Computed values

| crystal | space group | case | observed | theory | remark | computed E$_{gap}$ [eV] |
|---|---|---|---|---|---|---|
| ScGa2AlN4 | P3m1 | - | - | LDA | - | 2.43 |
| monoclinic AlNbO4 | C2/m | - | - | LDA | - | 3.43 |
| 3R-MoSSe | R3m | -1% isotropic strain within the (0001) plane | MoSSe (P3m1): band gap = 1.96 eV (film, 1 layer, 13 K, scanning tunnelling spectroscopy) | GW (G0W0 from PBE) | - | 1.03 |
| HfS2 | - | sheet, on the lattice of PtS2 | - | HSE06@PBE | - | 1.94 |
| Ge$_{2}$BiSb$_{3}$Te$_{8}$ | Pm | - | - | HSE06@PBE | doubtful: the k-points may have missed a band edge, or a crossing of bands | 0.44 |
| zinc bismuth bromide (Zn$_{2}$BiBr) | R$\bar{3}$m | 2 GPa | - | r²SCAN | - | 0.00 |
| lead(II) oxide | - | nanosheet, under an in-plane biaxial strain of +1.5% | - | PBE0 | - | 3.99 |
| ordered Cd$_{0.5}$Mg$_{0.5}$S | P$\bar{6}$m2 | - | - | HSE06@PBE | - | 2.11 |
| GaP | R-3m | - | GaP (zinc blende, F-43m): band gap = 2.26 eV (indirect) | HSE | - | 1.46 |
| Fe-Pt-Ni compound Fe$_{3}$Pt$_{4}$Ni$_{5}$ | Pmmm | ε = +2.4% along [001], all other strain components zero | - | r²SCAN | - | 0.00 |
| B$_{2}$NP | R3m | - | - | revPBE | - | 0.33 |
| WMoS$_{2}$Se$_{2}$ | Pm | +2% isotropic strain within the (001) plane | WMoS2Se2 (alloy, P63/mmc): optical gap = 1.74 eV (nanostructure, UV-Vis absorbance) | LDA | - | 0.43 |
| zinc-blende ZnS | F-43m | - | band gap = 3.6 eV (β, 0 K) | GW (G0W0 from PBE) | - | 3.32 |
| 15R-SiC | R3m | +1% biaxial strain in the (0001) plane, other dimensions held | unstrained SiC (15R, R3m): band gap = 3.0 eV (indirect) | BLYP+D3(BJ) | - | 2.22 |
| HfGe$_{2}$SiO$_{8}$ | Pm | (001) biaxial strain, ε$_{∥}$ = +1.6%, ε$_{⊥}$ = 0 | - | r²SCANh | - | 3.22 |
| K2TaNbO6 | Amm2 | +0.75% biaxial strain in the (001) plane | unstrained KTa0.5Nb0.5O3 (alloy): band gap = 3.6 eV | HSE | - | 3.05 |
| tungsten diarsenide | C2/m | ε = +3% along [100], all other strain components zero | - | r²SCAN | - | 0.00 |
| TaCr2MoCN3 | No. 156 | - | - | GGA-PBEsol | - | 0.00 |
| Ga2PAs | Cm | - | GaP0.5As0.5 (alloy, F-43m): band gap = 2.05 eV | HSE06@PBE | - | 1.71 |
| hafnium germanate | P$\bar{4}$m2 | - | - | GW (G0W0 from PBE) | - | 1.85 |
| Ga$_{3}$PAs$_{2}$ | Cm | Imm2 site ordering | - | HSE06@PBE | - | 1.71 |
| rocksalt zirconium nitride | Fm$\bar{3}$m | -0.75% isotropic strain within the (001) plane | unstrained ZrN (Fm-3m): band gap = 0 eV (a metal, no gap) | AM05 | - | 0.00 |
| ordered ZnS$_{0.875}$Te$_{0.125}$ | P3m1 | -1.2% [11$\bar{2}$0] uniaxial strain | - | GGA-PBEsol | doubtful: the gap is so narrow that the bands may be crossed or inverted | 0.02 |
| SnGeSb$_{4}$S$_{8}$ | Cm | in the unit cell of SnGeSb$_{4}$Se$_{8}$ | - | HSE06@PBE | - | 1.08 |
| PbSn3O4 | Cm | - | - | GGA-PBE | - | 1.34 |
| Sn$_{2}$CSi | Pmm2 | - | - | GGA-PBEsol | - | 0.00 |
| Ga2SeS | P-6m2 | - | - | GGA-PBEsol | - | 0.94 |
| LaLuO3 | P3m1 | -0.8% biaxial strain in the (0001) plane | LaLuO3 (Pnma): optical gap = 5.6 eV (at an unstated temperature, on a single crystal) | GW (G0W0 from PBE) | doubtful: the result may have an error that comes from the set-up or the analysis | 5.09 |
| Ge$_{7}$Si$_{5}$ | Cm | -3.6% isotropic strain within the (001) plane | - | GGA-PBEsol | - | 0.00 |
| MgHgZnS3 | P3m1 | -1.6% biaxial strain in the (0001) plane | - | LDA | - | 0.86 |
| InAlO3 | R3c | - | - | HSE | - | 3.85 |
| Hf2WMo3N6 | P3m1 | -1.6% uniaxial strain along [0001] | - | r²SCAN | - | 0.00 |